Simulation summary

SrNb2C2 (P2/m) | BLYP | atomic volume 18 Å3/atom
alpha-lithium aluminate, +1.5% biaxial strain in the (0001) plane | PBE+D4 | atomic volume 8 Å3/atom [measured: unstrained LiAlO2 (P41212): volume = 10.43 Å³/atom (345 K, diffraction)]
cupric oxide (P4₂/mmc) | CHGNet 0.3.0 (machine-learned potential) | atomic volume 11 Å3/atom [measured: CuO (C2/c): volume = 10.11 Å³/atom (diffraction)]
CdZn₅O₆ (Cm) | DFT (r2SCAN) | atomic volume 12 Å3/atom
α-quartz SiO2 (P3121) | DFT (PBEsol) | atomic volume 13 Å3/atom [measured: volume = 12.56 Å³/atom (diffraction)]
ErNi₄Ag (F4̄3m), -0.5% biaxial strain in the (001) plane | PET-OMat-S (machine-learned potential) | atomic volume 14 Å3/atom
Sr2HfRuO6 (I4/m), +2% biaxial strain in the (100) plane | MACE-MPA-0 (machine-learned potential) | atomic volume 14 Å3/atom
pyrochlore yttrium hafnate (Fd3̄m), +2% uniaxial strain along [001] | SevenNet-0 (machine-learned potential) | atomic volume 13 Å3/atom
Fe₂Pt₃CoNi₂ (Pmm2) | SevenNet-0 (machine-learned potential) | atomic volume 13 Å3/atom
bismuth telluroiodide (P6₃mc) | rVV10 | atomic volume 39 Å3/atom
vanadium dioxide (I4/mmm), -0.5% biaxial strain in the (100) plane | DFT (r2SCAN) | atomic volume 23 Å3/atom [measured: unstrained VO2 (P21/c): volume = 9.84 Å³/atom (diffraction)]
Y₂GeSiO₇ (C2/m), -2% uniaxial strain along [100] | DFT (PBEsol) | atomic volume 13 Å3/atom
open-framework silicon (Si24) | GFN1-xTB (tight binding) | atomic volume 24 Å3/atom [measured: Si (Fd-3m): volume = 20.02 Å³/atom (diffraction)]
CoPd₃ (P4/mmm) | SevenNet-l3i5 (machine-learned potential) | atomic volume 15 Å3/atom
B1 calcium sulfide | DFT (r2SCAN) | atomic volume 23 Å3/atom [measured: volume = 23.03 Å³/atom (diffraction)]
Hf₂Zr₄C₃N₃ (Cm) | DFT (PBEsol) | atomic volume 12 Å3/atom
W₂IrCu (Pmm2) | DFT (PBE) | atomic volume 15 Å3/atom
ordered Zr₀.₅Hf₀.₅O₂ (P4̄m2), +1% biaxial strain in the (001) plane | DFT (PBE) | atomic volume 12 Å3/atom
hexagonal lithium phosphide (P6₃/mmc) | PBE+D3 | atomic volume 14 Å3/atom [measured: volume = 14.63 Å³/atom (167 K, diffraction)]
SrBaZr₂O₆ (P4/mmm) | SevenNet-0 (machine-learned potential) | atomic volume 15 Å3/atom
TaHfSe₄ (P6̄m2) | PBE+D3(BJ) | atomic volume 22 Å3/atom
nickel (I4/mmm) | DFT (PBEsol) | atomic volume 10 Å3/atom [measured: Ni (Fm-3m): volume = 10.94 Å³/atom (293 K, diffraction)]
Hg₂PBr (R3̄m) | DFT (r2SCAN) | atomic volume 24 Å3/atom
Co₃NiSi₈ (Pm3̄m), +2.4% uniaxial strain along [001] | DFT (PBE) | atomic volume 13 Å3/atom
lithium gallate (R3m) | PET-OMAD-S (machine-learned potential) | atomic volume 11 Å3/atom [measured: LiGaO2 (Pna21): volume = 10.75 Å³/atom (diffraction)]
Fe₃Co₃Pt₂ (Pmmm), +1.5% uniaxial strain along [100] | EAM (force field) | atomic volume 12 Å3/atom
tin (Pmmn) | DFT (PBE) | atomic volume 28 Å3/atom [measured: Sn (I41/amd): volume = 27.05 Å³/atom (diffraction)]
fcc tantalum | EAM (force field) | atomic volume 18 Å3/atom [measured: Ta (P-421m): volume = 18.41 Å³/atom (diffraction)]
NiCo₂Se₄ (Fd3̄m) | DFT (r2SCAN) | atomic volume 17 Å3/atom
LaAlSi (I4₁md), +2% biaxial strain in the (001) plane | PBE+D3 | atomic volume 23 Å3/atom
Pb2SbNbO6 (Pmm2) | DFT (r2SCAN) | atomic volume 16 Å3/atom
TaWC₂ (P4/mmm), -1.2% biaxial strain in the (001) plane | SevenNet-l3i5 (machine-learned potential) | atomic volume 11 Å3/atom